Calculated properties

With HISS+SOC, we obtain for Ru2NiAl3 [Cmmm] a N(E) within ~0.2 eV of EF of 0.163 states/eV per atom.
With r2SCAN meta-GGA, we obtain for Ag1 F5 K2 Rb2 [C2/m, #12] an avg. NN distance at the Ag site (6 neighbors) of 2.550 angstrom.
With DFT (PBEsol), we obtain for LaPt3Cu2 [P6/mmm] an in-plane ρλ product of 16.69 10⁻¹⁶ Ω m², a ρλ along the c-axis of 10.70 10⁻¹⁶ Ω m², a ν (Hill average) of 0.308, a longitudinal sound speed in the polycrystalline material of 4.463 km s⁻¹, an isotropic aggregate VS of 2.349 km s⁻¹ and a θD from elastic constants of 304.3 K.
Calculations on Ag4 La1 Y1 [F4̄3m, #216] with HSEsol yield a calculated band gap Eg of 0.00 eV.
With HSE06+D3(BJ), we obtain for Mo1 S3 Se1 W1 [P3m1, #156] a calculated minimum vertical band gap of 1.453 eV.
With r2SCAN meta-GGA, we obtain for Cl6 In1 K2 Li1 [P3̄m1, #164] a calculated band gap Eg of 4.09 eV.
Calculations on Li1 Se1 Te1 Y1 [R3m, #160] with DD-r2SCANH yield a calculated band gap Eg of 2.21 eV.
Calculations on Cd2Hg3Te5 [R3m] with MS-B86bl yield a formation energy from the elements of -0.31 eV/atom.
Calculations on bismuth sulfobromide [P2₁/m, #11] (-0.8% biaxial strain parallel to (100)) with rVV10 yield a mean atomic volume of 30.6 Å^3/atom. Measurements on unstrained BiSBr (Pnma) find a volume of 26.00 Å³/atom (diffraction).
With DFT (PBEsol), we obtain for sodium hydrogen selenide [R3̄m, #166] a formation energy from the elements of -0.58 eV/atom. Measurements on NaHSe (phase not stated) find a formation enthalpy of -27.8 kcal/mol (298 K).
Calculations on Cd1 Cu1 Mg1 [P4/nmm, #129] with rVV10 yield a calculated band gap Eg of 0.00 eV.
Calculations on Ag1 F6 K1 [R3̄m, #166] with DFT (PBEsol) yield a K0 of 18 GPa.